Calculated properties

manganese tungsten oxide (MnWO4) (P2/c, no. 13) | r2SCAN+rVV10 | average volume per atom: 11 A^3/atom [experiment: volume 11.58 Å³/atom (diffraction)]
chalcopyrite copper thiogallate | revPBE+D3 (remark: of the electrons alone, at long wavelengths) | optical refractive index: 2.87 | birefringence Δn: 0.00640 [experiment: refractive index 2.67 (chalcopyrite), size of the birefringence 0.0057 (ne < no)]
L21 Pd2TiIn | HSE06 | ΔH_f: -0.7 eV/atom
hexagonal zinc monosulfide | RPBE | K_0: 62 GPa [experiment: bulk modulus 80 GPa (energy-dispersive x-ray diffraction in a diamond anvil cell)]
NaBaP3O9 (P212121, no. 19) | HSE06+D3 | a: 5.703 Å | b lattice parameter: 11.002 Å | unit cell dimension c: 12.187 Å [experiment: a = 5.785, b = 11.055, c = 12.278 Å (diffraction, on the paper's own axes)]
cerium monosulfide (CeS) (Fm-3m, no. 225) | rev-vdW-DF2 | Ce spin moment: 0.56 Bohr magnetons [experiment: ordered moment 0.57 μB (for Ce)]
ferruccite (NaBF4) (Cmcm) | AM05 | a: 6.991 Å | b lattice parameter: 6.326 Å | unit cell dimension c: 6.973 Å [experiment: a = 6.837, b = 6.262, c = 6.792 Å (diffraction, on the paper's own axes)]
MnP-type NiSi (Pnma) | r2SCAN | average volume per atom: 12 A^3/atom [experiment: volume 12.15 Å³/atom (diffraction)]
Na2Ti3O7 (P21/m) | optB86b-vdW | a: 8.566 Å | b lattice parameter: 3.798 Å | unit cell dimension c: 9.138 Å | ∠(a, c): 101.80 deg
K2ReH9 (P-62m), on the r2SCAN structure | B3LYP | theoretical minimum vertical gap between the valence and conduction bands: 6.93 eV
Ti2GaN (P63/mmc, no. 194) | r2SCANh | orientation-averaged shear modulus G: 125 GPa | isotropic Young's modulus: 305 GPa | ν (polycrystalline): 0.216 | C11: 346 GPa | C12: 84.7 GPa | C13: 109 GPa
euclase (BeAlSiO4(OH)) | HSE06+D3 | orientation-averaged shear modulus G: 102 GPa | isotropic Young's modulus: 253 GPa | ν (polycrystalline): 0.237 | C11: 302 GPa | C12: 88.6 GPa | C13: 106 GPa
InVO4 (Cmcm) | r2SCAN+D4 | orientation-averaged shear modulus G: 45.5 GPa | isotropic Young's modulus: 116 GPa | ν (polycrystalline): 0.280 | C11: 219 GPa | C12: 69.6 GPa | C13: 79.1 GPa
rock salt stannous telluride | r2SCAN | K_0: 44 GPa [experiment: bulk modulus 43.3 GPa (cubic, single crystal, 250 K, from single-crystal elastic constants)]
α-strontium | MS2 | compressional wave velocity v_p: 2.80 km/s | shear-wave speed: 1.56 km/s | Debye temperature T_D: 131 K [experiment: longitudinal speed of sound 2.7 km/s, transverse speed of sound 1520 m/s, Debye temperature 147 K (compiled low-temperature limit)]
A15 Ti3Au | SCAN | magnetic moment per atom: 0.0 μ_B/atom
PbBiO2Cl (Cmcm) | r2SCAN | average volume per atom: 20 A^3/atom [experiment: volume 19.49 Å³/atom (diffraction)]
LaNiO2 (P4/mmm) | LAK | theoretical E_gap: 0.0 eV
zinc blende indium monophosphide (F-43m, no. 216) | optB86b-vdW | a: 5.919 Å [experiment: a = 5.9 Å (zincblende, 298 K)]
diplatinum silicide (Pt2Si) (I4/mmm, no. 139) | BEEF-vdW | ΔH_f: -0.7 eV/atom [experiment: formation enthalpy -213.4 kJ/mol]
Pb5Ge3O11 (P3) | r2SCAN | average volume per atom: 17 A^3/atom [experiment: volume 16.95 Å³/atom (298 K, diffraction)]
CdSiP2 (I-42d) | r2SCAN+D4 | C33: 111 GPa | C44: 58.2 GPa | C66: 54.6 GPa
iron(III) oxychloride (FeOCl) (Pmmn, no. 59) | rev-vdW-DF2 | K_0: 39 GPa [experiment: bulk modulus 45 GPa (FeOCl type, 6 K, XRD equation of state)]
BaFeF4 (Cmc21, no. 36), on the r2SCAN+D4 structure | HSE06 (remark: on the structure from r²SCAN+D4) | clamped-ion dielectric permittivity ε(∞): 2.38